CaFe2As2 (I4/mmm): theory against experiment

Debye temperature
- expt.: 267 K (single crystal, calorimetric, relaxation calorimetry)
- calculated, r2SCAN: 263 K

Plasma energy
- expt.: 1.86 eV (single crystal, in the basal plane, 300 K, ab-plane reflectance)
- calculated, r2SCAN: 1.33 eV

Magnon bandwidth
- expt.: 200 meV (highest magnon energy, roughly, in the slightly orthorhombic low-temperature phase, at 10 K, by inelastic neutron scattering, on co-aligned single crystals)
- calculated, r2SCAN: 376 meV